First-principles data

delta′-dititanium nitride (I4₁/amd), -1.5% biaxial strain in the (100) plane | GFN1-xTB (tight binding) | cell volume per atom: 12.1 Å3/atom; vs experimental value: unstrained Ti2N (I41/amd): volume 12.58 Å³/atom (diffraction)